DFT results

At the DFT (PBE) level, cobalt aluminide (P6_3/mmc) shows a calculated bandgap energy of 0.0 eV. When CoAl (Pm-3m) is measured, the band gap is 0 eV (metallic, no gap).
At the DFT (PBEsol) level, the (110) surface of Co3Pd (Pmmm) (8.3 Å film) shows a calculated bandgap energy of 0.0 eV.
According to HSE06@PBE, α-tin monoselenide has a calculated bandgap energy of 1.0 eV. In the lab, SnSe (Pnma) shows a band gap of 0.9 eV (orthorhombic).
At the hybrid DFT (HSE06) level, the (110) surface of YVO4 (I41/amd) (7.5 Å film) shows a calculated bandgap energy of 4.2 eV. As measured, bulk YVO4 (I41/amd) has a band gap of 3.8 eV.
At the DFT (PBE) level, a (001)-oriented surface of AgAl3 (C2/m) (14.4 Å film) shows a calculated bandgap energy of 0.0 eV.
At the HSE06@PBE level, a 2D sheet of rhombohedral tungsten disulphide (2 layers) shows a calculated bandgap energy of 1.9 eV. Experimentally, WS2 (R3m) has an optical gap of 2.0 eV (nanostructure, 1 layer, 295 K, photoluminescence).
At the DFT (r2SCAN) level, ordered Ga0.4Al0.6As0.8Sb0.2 (R3m) shows a calculated bandgap energy of 0.3 eV.
At the hybrid DFT (HSE06) level, a (100)-oriented surface of ordered SrHf0.5Zr0.5O3 (I4/m) (11.5 Å film) shows a calculated bandgap energy of 5.3 eV.
According to DFT (PBE), Na2LiCu3Cl6 (P31m) has a calculated bandgap energy of 1.1 eV.
At the HSEsol level, a (001) slab of iron(II) disulfide (about 8 Å thick, with Se for the outermost S) shows a calculated bandgap energy of 1.9 eV.
According to HSEsol, the (010) surface of Sc2GeHfO7 (Cm) (4.4 Å film) has a calculated bandgap energy of 4.9 eV.
At the revPBE level, Au3In (I4/mmm) shows a calculated bandgap energy of 0.0 eV.
At the DFT (r2SCAN) level, a (001)-oriented surface of CoNiSi2 (P2_1) (13.3 Å film) shows a calculated bandgap energy of 0.0 eV.
At the DFT (r2SCAN) level, ordered Na0.75Li0.25F (Pm-3m) shows a calculated bandgap energy of 7.6 eV.
According to DFT (PBE), a (010) slab of TiPtSi2 (about 11 Å thick (on the ordered crystal's own axes), with Al for the outermost Si) has a calculated bandgap energy of 0.0 eV.
At the revPBE level, ordered Al0.75Ga0.25As (P-43m) shows a calculated bandgap energy of 1.0 eV. In experiments on Al0.75Ga0.25As (alloy, F-43m), the band gap is 2.0 eV (300 K, indirect, Schottky barrier photoresponse).
At the vdW-DF-cx level, a 2D sheet of 2H-tantalum(IV) sulfide (3 layers) shows a calculated bandgap energy of 0.0 eV.
At the hybrid DFT (HSE06) level, ordered Ge0.75Si0.25 (Cm) shows a calculated bandgap energy of 0.7 eV.
According to PBE+D3, a (100)-oriented surface of GaAl2Sb2As (Imm2) (4.3 Å film) has a calculated bandgap energy of 1.6 eV.
According to DFT (r2SCAN), Pb4C3Sn (P-43m) has a calculated bandgap energy of 0.0 eV.
At the PW91 level, the (001) surface of Ta2NbC3 (I4/mmm) (13.4 Å film) shows a calculated bandgap energy of 0.0 eV.
According to hybrid DFT (HSE06), ordered Cs0.5Rb0.5NiCl3 (P-6m2) has a calculated bandgap energy of 4.1 eV.
According to DFT-LDA, InScAl2O6 (P21/c) has a calculated bandgap energy of 1.9 eV.
According to WC, Ta2Nb2C3 (Cm) has a calculated bandgap energy of 0.0 eV.
At the DFT (PBEsol) level, Fe2Ni3 (C2/m) shows a calculated bandgap energy of 0.0 eV.
At the revPBE level, a (10-10) slab of RuAl2 (about 15 Å thick ({211} on the underlying cubic axes)) shows a calculated bandgap energy of 0.0 eV.
According to DFT-LDA, a 2D sheet of arsenic(III) iodide (P-31m) (3 layers) has a calculated bandgap energy of 1.9 eV. Experiment gives bulk AsI3 (R-3) a band gap of 2.54 eV (single crystal, linear extrapolation to 0 K).
According to r²SCAN+rVV10, a sheet of TaWSe4 (Cm) (1 layer) has a calculated bandgap energy of 0.0 eV.
According to r²SCAN+D4, BaAg2S2 (P-3m1) has a calculated bandgap energy of 1.3 eV.
According to HSE06@PBE, GaSe (P-6m2) has a calculated bandgap energy of 1.5 eV. When it is measured, the band gap is 2.1 eV (layered bulk, photoluminescence).
At the DFT (PBEsol) level, silicon carbide (P6_3/mmc) shows a calculated bandgap energy of 0.0 eV. When SiC (4-layer polytype, P63mc) is measured, the band gap is 3.27 eV (optical).
According to HSEsol, palladium diselenide (Pa-3) has a calculated bandgap energy of 0.0 eV. Experimentally, PdSe2 (layered pentagonal, Pbca) has a band gap of 0.5 eV (optical transmission and reflection).